Task: estimate the rigid-ion Morse (force field) result for Sr₂MnO₃ (space group Immm) (+0.5% uniaxial strain along [010]) (remark: doubtful: it relaxed to a cell whose proportions differ from the given one's by over 8%; without LO-TO splitting).
Answer: top zone-centre optical mode 561 cm-1

Task: estimate the PET-OMat-S (machine-learned potential) result for rock-salt HfN (space group Fm-3m) (+2% biaxial strain in the (111) plane).
Answer: cell volume per atom 12 Å3/atom
In the lab, unstrained HfN (Fm-3m) shows a volume of 11.53 Å³/atom (diffraction).

Task: estimate the PET-OMAD-S (machine-learned potential) result for Cu₂Ga₂Se₃S (space group C2).
Answer: B0 71 GPa

Q: What does SCAN give for Ge₃Al₅ (space group Cmmm)?
A: The formation enthalpy is 0.1 eV/atom.

Q: What does DFT (PBEsol) give for ZrAuAl (space group P6₃mc)?
A: The B0 is 130 GPa.

Task: estimate the GFN1-xTB (tight binding) result for Sn₂SiGe₅ (space group Cm).
Answer: cell volume per atom 26 Å3/atom

Q: What does revTPSS give for YAuAgAl (space group F4̄3m)?
A: The calculated VBM–CBM gap is 0.0 eV.

Task: estimate the MVS result for Rb4H3Cl (space group Pm-3m).
Answer: reciprocal of the direction-averaged inverse hole effective mass 1.403 m_0

Task: estimate the DFT (PBEsol) result for Be3HgS4 (space group Cmmm).
Answer: formation enthalpy -0.3 eV/atom

Task: estimate the r2SCAN meta-GGA result for Ti2Au (space group I4/mmm).
Answer: frequency of the lowest Γ-point optical mode (negative values denote imaginary frequencies) 120.5 cm-1

Task: estimate the DFT (PBEsol) result for K₅AuBr₄ (space group C2/m) (on the lattice of K5AuCl4).
Answer: static dielectric constant ε0 5

Task: estimate the r2SCAN meta-GGA result for SrCaCdAsSb (space group Cmc2₁) (-1% uniaxial strain along [100]).
Answer: strain energy 0.733 meV atom⁻¹ and uniaxial normal stress (compression negative) -0.799 GPa